Computed values

According to PET-MAD-S 1.6 (machine-learned potential), ordered Mg0.5Zn0.5O in R3m has a mean lattice thermal conductivity at 300 K of 43.57 W/(m K), a lattice thermal conductivity across the c axis at 300 K of 49.41 W/(m K), a lattice thermal conductivity along the c axis at 300 K of 31.89 W/(m K) and a mean lattice thermal conductivity at 300 K with a single isotope of each element of 47.50 W/(m K).
At the PET-OMat-S+D3(BJ) (machine-learned potential) level, brookite (TiO2) (-1.6% [001] uniaxial strain) shows a volume of 10.8 Å³ per atom. When unstrained TiO2 (Pbca) is measured, the volume is 10.72 Å³/atom (diffraction).
At the r2SCAN+SOC level, AlZnPdTi in F-43m shows an energy of formation of -0.53 eV per atom.
At the optB88-vdW level, CuIr2Ti in I4/mmm shows a calculated band gap of 0.00 eV.
According to BLYP+SOC, Ni2PdCu in P2/m has a net moment of 0.32 μB per atom.
According to HSE, SnMoTe4 in Cm (remark: doubtful: it includes the strain energy of another functional's geometry) has an energy of formation of -0.03 eV per atom.
At the SOGGA level, LaRuIrGa2 in I-4m2 shows a volume of 18.2 Å³ per atom.
At the r²SCAN level, ZnMgCa in I4mm (with the lattice vectors of CaMgCu) shows a density of states within about 0.2 eV of the Fermi level of 0.448 states/eV per atom, a mean Fermi velocity of 6.929 10⁵ m/s, a Drude plasma energy (mean over directions) of 5.877 eV, a Drude plasma energy (in the basal plane) of 5.912 eV, a Drude plasma energy (along c) of 5.805 eV and a resistivity times mean free path, ρλ (mean over directions) of 12.43 10⁻¹⁶ Ω m².
According to OFR2, Ag2Hf in P4/nmm has a volume of 18.4 Å³ per atom.
According to HSE12, Ga3RuAl2 in R-3m (with the lattice vectors of Mg2RuGa3) has a density of states within about 0.2 eV of the Fermi level of 0.395 states/eV per atom.
According to LDA, AlGa2AsS3 in Cm has a calculated band gap of 0.79 eV.
At the vdW-DF3-opt2 level, ordered AlP0.4As0.4Sb0.2 in R3m (at p = 6 GPa) shows a volume of 21.7 Å³ per atom.
At the PET-MAD-S 1.6+D3(BJ) (machine-learned potential) level, BSeF in P3m1 shows an energy of formation of -1.43 eV per atom.
According to PBEsol+D3(BJ), ordered AgBr0.2I0.8 in I4/mmm (with the lattice vectors of Na5BrI4) has a calculated smallest direct gap of 2.180 eV.
At the r2SCAN+rVV10 level, InAsS3 in Cmc21 (remark: doubtful: it includes the strain energy of another functional's geometry) shows an energy of formation of -0.48 eV per atom.
At the GGA-PBEsol level, ScZrS in P4/nmm shows an energy of formation of -1.27 eV per atom.
According to SOGGA11, WMoNiAl in F-43m (on the lattice of TaMoNiAl) has a density of states within about 0.2 eV of the Fermi level of 0.840 states/eV per atom, a mean Fermi velocity of 3.020 10⁵ m/s and a largest spin moment on one atom of 0.000 μB.
According to r²SCAN, NiZnScY in F-43m has an energy of formation of -0.36 eV per atom.
According to r²SCAN, MgCu2SiSe4 in Pmn21 (+2.4% uniaxial strain along [010], other dimensions held) has an energy relative to the unstrained cell of 3.735 meV/atom and a uniaxial stress, positive in tension of 2.234 GPa.
At the N12 level, Al2NP in R3m shows an energy of formation of -0.54 eV per atom.
According to HSE, BeCd4S5 in I-4m2 has a volume of 22.9 Å³ per atom.
At the LDA level, Ir4NiAu in P4/mmm shows a density of states within about 0.2 eV of the Fermi level of 1.127 states/eV per atom.
According to GGA-PBEsol, ordered NaScS1.5Te0.5 in C2 has a density of 2.834 g/cm³, a mean distance to the nearest neighbour of 2.560 Å, a lattice constant a of 11.27 Å, a lattice constant b of 6.834 Å, a lattice constant c of 6.929 Å and a β of the conventional cell of 127.9 °.
According to HISS+SOC, Sn2VNb5 in P-4m2 has a calculated band gap of 0.00 eV.